1. In3AlSb2Bi2 (space group Cm, #8): DFT (LDA) V/N 33.6 Å3/atom
2. MgCd2ZnSe4 (space group Cm, #8): DFT-PBEsol V/N 26.3 Å3/atom
3. PtCu2Al3 (space group Fmm2, #42): DFT-PBEsol V/N 14.0 Å3/atom
4. NbWMo2S8 (space group P3m1, #156), biaxial ε∥ = +0.75%, (0001) plane: GFN1-xTB (tight binding) V/N 17.4 Å3/atom
5. Li3Au (space group Fm-3m, #225): PBE+D4 V/N 15.1 Å3/atom; vs observed: volume = 15.64 Å³/atom (diffraction)
6. CdZnSn4O10 (space group Amm2, #38): MACE-MPA-0 (machine-learned potential) V/N 14.1 Å3/atom
7. AgTlSe2 (space group I-4m2, #119): DFT-r2SCAN V/N 25.3 Å3/atom; vs observed: AgTlSe2 (P-31m): volume = 28.01 Å³/atom (diffraction)
8. Ge2V2O5 (space group P-3m1): vdW-DF V/N 12.9 Å3/atom